{"compound": "indium gallium aluminum antimonide InGaAlSb₃", "space_group": "#1", "system": "Cm ordering, 71% unlike pairs", "method": "DFT (r2SCAN)", "unit cell dimension a [Å]": 4.442, "unit-cell parameter b [Å]": 6.296, "cell length c [Å]": 7.697, "theoretical density [g cm⁻³]": 5.139, "mean nearest-neighbor separation [Å]": 2.689}
{"compound": "palladium ruthenium silicide PdRuSi", "space_group": "#38", "method": "DFT (PBEsol)", "theoretical density [g cm⁻³]": 9.541, "mean nearest-neighbor separation [Å]": 2.367, "unit cell dimension a [Å]": 3.769, "unit-cell parameter b [Å]": 11.09, "cell length c [Å]": 5.884, "mean first-shell distance ⟨R⟩ for the Ru site [Å]": 2.680}
{"compound": "ordered RuGe₀.₇₅Si₀.₂₅", "space_group": "#146", "method": "PET-MAD-S 1.6 (machine-learned potential)", "remark": "without LO-TO splitting", "top zone-centre optical mode [cm-1]": 388}
{"compound": "ordered Al₀.₆Ga₀.₄P₀.₆Sb₀.₄", "space_group": "#160", "system": "using the Al₃Ga₂As₃Sb₂ cell parameters", "method": "DFT (PBE)", "computed energy gap [eV]": 0.0}
{"compound": "Fe₂OSe", "space_group": "#166", "method": "DFT (PBEsol)", "magnetization M [μB/atom]": 1.6}
{"compound": "indium vanadium cobalt hydride InV₂CoH₆", "space_group": "#38", "method": "PET-OMat-S (machine-learned potential)", "remark": "without LO-TO splitting", "top zone-centre optical mode [cm-1]": 1704}
{"compound": "wurtzite indium(III) antimonide", "system": "+1.5% [1-100] uniaxial strain", "method": "PET-OMAD-S (machine-learned potential)", "atomic volume [Å^3/atom]": 35, "experiment": "unstrained InSb (F-43m): volume = 34.12 Å³/atom (diffraction)"}
{"compound": "ordered GeZr₀.₅Hf₀.₅O₃", "space_group": "#123", "method": "SevenNet-l3i5 (machine-learned potential)", "remark": "without LO-TO splitting", "top zone-centre optical mode [cm-1]": 886}
{"compound": "intermetallic MoNiCuAl", "space_group": "#47", "system": "ε_biax = +1% in the (001) plane", "method": "rSCAN", "atomic volume [Å^3/atom]": 13}
{"compound": "L12 CuPt₃", "method": "PET-OMat-S (machine-learned potential)", "atomic volume [Å^3/atom]": 15}
{"compound": "lead silicide PbSi₃", "space_group": "#115", "system": "using the SnSi₃ cell parameters", "method": "DFT (PBE)", "near-Fermi-level density of states (DOS, window half-width ≈ 0.2 eV) [states/eV per atom]": 0.057}
{"compound": "intermetallic FeCoMn₂", "space_group": "#225", "system": "using the FeCoPd₂ cell parameters", "method": "DFT (PBEsol)", "remark": "doubtful", "near-Fermi-level density of states (DOS, window half-width ≈ 0.2 eV) [states/eV per atom]": 1.032, "mean Fermi speed [10⁵ m/s]": 2.325, "degree of spin polarisation around EF [%]": 81.32}
{"compound": "RuRh", "space_group": "R-3m", "method": "optB88-vdW", "near-Fermi-level density of states (DOS, window half-width ≈ 0.2 eV) [states/eV per atom]": 1.101, "mean Fermi speed [10⁵ m/s]": 5.940}
{"compound": "HfZr3O8", "space_group": "C222", "method": "DFT (LDA)", "compression modulus [GPa]": 197}
{"compound": "chromium lead oxide CrPbO₄", "space_group": "#65", "system": "ε_biax = +1% in the (001) plane, all other strains zero", "method": "DFT (PBEsol)", "near-Fermi-level density of states (DOS, window half-width ≈ 0.2 eV) [states/eV per atom]": 0.399, "degree of spin polarisation around EF [%]": 95.19, "maximum spin magnetic moment on a single atom [μB]": 2.000, "strain energy [meV atom⁻¹]": 2.030, "avg. in-plane stress (+ = tension) [GPa]": 3.323}
{"compound": "hafnium niobium silicide HfNb₃Si₄", "space_group": "#59", "method": "DFT (PBEsol)", "atomic volume [Å^3/atom]": 16}
{"compound": "2H-SiC", "space_group": "P63mc", "system": "started as wurtzite", "method": "non-SCC DFTB (tight binding)", "energy relative to zinc blende [meV atom⁻¹]": 16.14}
{"compound": "beta-Ge3N4", "space_group": "P63/m", "method": "RPBE+D3", "remark": "doubtful: it includes the strain energy of another functional's geometry", "formation energy per atom [eV per atom]": 0.1, "experiment": "Ge3N4 (phase not stated): formation enthalpy = -0.099 eV/atom (298 K)"}
{"compound": "Zn2As3I", "space_group": "C2/c", "system": "on the lattice of Hg2As3I", "method": "DFT (PBE)", "mean nearest-neighbor separation [Å]": 2.618, "average of the 2 shortest interatomic distances from the Zn site [Å]": 2.680}
{"compound": "Sb₂V₂P₃Cl₃", "space_group": "#25", "system": "at 0.5 GPa", "method": "DFT (PBEsol)", "distance from Sb to its farthest first-shell neighbor [Å]": 2.691, "dilatation ΔV/V [%]": -1.263}
{"compound": "ordered GeS₀.₂₅Se₀.₅Te₀.₂₅", "space_group": "#6", "system": "+3% [001] uniaxial strain", "method": "hybrid DFT (HSE06)", "computed minimum direct band gap [eV]": 1.063}
{"compound": "europium lead telluride EuPbTe₂", "space_group": "#166", "system": "uniaxial strain ∥ [0001]: +1.6%, transverse dimensions constant", "method": "DFT (PBE)", "magnetization M [μB/atom]": 1.8}
{"compound": "L12 MnZn₃", "space_group": "#221", "system": "using the VZn₃ cell parameters", "method": "DFT (PBE)", "magnetization M [μB/atom]": 0.7}
{"compound": "LaZnPO", "space_group": "#129", "system": "ε_biax = +1% in the (100) plane", "method": "DFT (r2SCAN)", "electron band mass [m₀]": 0.26}